Simulation summary

[DFT-r2SCAN] cotunnite-type barium dibromide: static dielectric constant = 10.4
[DFT-PBEsol] tetragonal AGS, 1 GPa (remark: doubtful): static dielectric constant = 10.1; vs observed: AgGaS2 (I-42d) at ambient pressure: static permittivity = 8.41 (average over crystal directions)
[PBE+D3(BJ)] Janus SnSSe in P3m1, at 1 GPa (remark: doubtful): static dielectric constant = 19.2
[DFT-PBE] LiCl in P63mc, +1.6% uniaxial strain along [0001], other dimensions held: static dielectric constant = 4.9; vs observed: unstrained LiCl (Fm-3m): static permittivity = 11.05 (298 K, at 2 MHz)
[DFT-PBEsol] Nb2O5 in Pbam, +1% uniaxial strain along [010]: static dielectric constant = 19.2; vs observed: unstrained Nb2O5 (amorphous): static permittivity = 40
[DFT-PBEsol] rock-salt MgSe in Fm-3m, +2.4% biaxial strain in the (111) plane: static dielectric constant = 19.9
[DFT (LDA)] rhombohedral CdK4P2 in R-3m, +1% uniaxial deformation along [0001] (remark: doubtful): static dielectric constant = 8.2
[PBE+D3(BJ)] hexagonal LaTeCl in P63mc: static dielectric constant = 13.0
[DFT (LDA)] quartz-type gallium orthophosphate, 8 GPa: static dielectric constant = 7.1; vs observed: GaPO4 (alpha-quartz type, P3121) at ambient pressure: static permittivity = 6.1 (single crystal, in the basal plane, 298 K, unclamped, at 1 kHz)
[DFT-PBE] alpha-aluminium oxide, ε_biax = -2.4% in the (0001) plane: static dielectric constant = 9.9; vs observed: unstrained Al2O3 (corundum, R-3c): static permittivity = 10 (microwave ceramic)
[DFT-r2SCAN] monoclinic SbNbO4 in P21/c, initial symmetry P21/c: static dielectric constant = 29.5
[DFT-PBEsol] tetragonal Hf2GeSiO8 in I-4: static dielectric constant = 16.1
[DFT-PBEsol] alpha-lithium metaaluminate: static dielectric constant = 11.3
[DFT-PBE] monoclinic Ge3SiO8 in P2: static dielectric constant = 14.4
[DFT-PBEsol] rock-salt NaCl: static dielectric constant = 6.0; vs observed: static permittivity = 5.9 (rocksalt, at 1 kHz)
[PBE+D3(BJ)] Sc2I3Br3 in R3: static dielectric constant = 8.8
[DFT-PBEsol] cubic TiZrSrBaO6 in F-43m, 5 GPa: static dielectric constant = 102.5
[DFT (LDA)] tetragonal silicon dioxide (SiO2) in I41/amd: static dielectric constant = 8.9; vs observed: SiO2 (amorphous): static permittivity = 3.78 (298 K)
[DFT-PBEsol] NaLiLu2O4 in I-4m2: static dielectric constant = 22.4
[DFT-PBEsol] cubic CdMg3O4 in Pm-3m, ε_biax = +2% in the (001) plane: static dielectric constant = 25.1
[DFT-PBEsol] spinel Y2CdS4 in Fd-3m, at 0.5 GPa (remark: doubtful): static dielectric constant = 14.2
[DFT-PBE] triclinic Al2GaInSc8N12 in P-1, ε_biax = -1.5% in the (001) plane (remark: doubtful): static dielectric constant = 44.6
[DFT-PBEsol] cubic LAH (LiAlH4) in P-43m: static dielectric constant = 12.7
[DFT-PBEsol] zinc-blende CdS in F-43m, +1.5% biaxial strain in the (110) plane, other dimensions held (remark: doubtful): static dielectric constant = 10.4; vs observed: unstrained CdS (P63mc): static permittivity = 9.02 (300 K, for shear acoustic mode)